Calculated properties

formula; space group; case; expt.; method; remark; result
Ti6ON2; P42/mnm; (210) surface; -; r²SCAN+rVV10; -; vacuum work function 4.04 eV
wurtzite indium phosphide; -; -; -; DD-r²SCANH with spin-orbit coupling; -; DD-r2SCANH minimum direct gap minus fundamental gap 0.00 eV
rhombohedral YInSe2; R-3m; -; -; r²SCAN; -; net magnetization 0.00 μB/atom
Rh2O3(II)-type gallium oxide; -; -; -; the study of doping limits (r²SCAN, against HSE06's band edges); -; "n-type pinning energy below the CBM -0.45 eV; p-type Fermi-level pinning energy above the valence-band maximum 1.64 eV"
orthorhombic Nd2Ir; Pnma; -; -; r²SCAN; 4f moments left out; net magnetization 0.00 μB/atom
orthorhombic LiIr; Pmmn; -; LiIr (P-6m2): volume = 13.36 Å³/atom (diffraction); r²SCAN; -; V/N 13.4 Å³ per atom
Ti6O; P-31c; -; -; r²SCAN; -; "elongation of the Wulff shape 1.02; flatness of the minimum-surface-energy crystal shape 1; area fraction of the dominant facet family in the Wulff shape 38.8 %; area-averaged γ of the equilibrium crystal shape (ECS) 2.18 J m⁻²; nanoparticle formation energy (size 5 nm) -0.625 eV atom⁻¹; particle sphericity from the Wulff construction 0.95"
rhombohedral Fe3NiSi; R3m; -; -; r²SCAN; -; "maximum local magnetic moment 2.79 Bohr magnetons; μ0M 1.69 T; unsigned degree of spin polarisation at EF 50 %; energy by which FM order is favored over the best competing order 53 meV per magnetic atom"
cubic Mg24Zn7TiTe32; P-43m; -; -; r²SCAN+rVV10; -; "crystal density 4.16 g/cm³; E_hull (compound itself excluded from the hull) 30 meV atom⁻¹; cohesive energy Ec 3.08 eV atom⁻¹"
tetragonal DyNbO4 (dysprosium niobate); I41/a; -; -; HSE; without spin-orbit coupling; "electron complexity factor (HSE06) 5.4; HSE06 electron effective mass along the lightest direction 2.04 m0; HSE06 conduction-band effective mass in the heavy-mass direction 23.26 m0; HSE06 minimum direct CB1–CB2 splitting near the CBM 0.00 eV; assured Fermi surface complexity factor for electrons from HSE06 5.3; assured m*_DOS,e (HSE06) 8.96 m0"
monoclinic Nd2MgZrO6; P21/c; -; -; HSE; 4f levels left out; computed energy gap 5.91 eV
trigonal Ga2Al4O9; P-3c1; Mg_i; -; the study of a defect (r²SCAN, against HSE06's band edges); -; "ΔEf of the defect at midgap under optimal growth conditions for its formation 3.30 eV; interstitial E_f at EF = Eg/2 (elemental chemical potential) 0.27 eV"
rhombohedral GdBN2; R-3c; (01-12) surface; -; band alignment (HSE06, as a correction to r²SCAN+rVV10); about 1.5 eV more on a face of like energy; "barrier height min(Φe, Φh) from InP at the HSE06 level -1.67 eV; hybrid-functional (HSE06) hole barrier ΔEv from InP for the most stable surface -1.67 eV"
wolframite-type gallium tantalate; -; Al_i; -; r²SCAN, against HSE06's band edges; -; depth of the defect's deepest level from the nearer band edge 0.93 eV
tetradymite (Bi2Te2S); -; (0001) surface; -; the study of adsorption in HSE06 (starting from r²SCAN+rVV10's structures); at this coverage; ΔE_H* (HSE06) 1.44 eV
BiMg2O4; C2/m; -; -; r²SCAN; -; "crystal density 5.93 g/cm³; E_hull (compound itself excluded from the hull) 135 meV atom⁻¹; cohesive energy Ec 4.48 eV atom⁻¹; DOS(EF) 0.06 per eV per atom"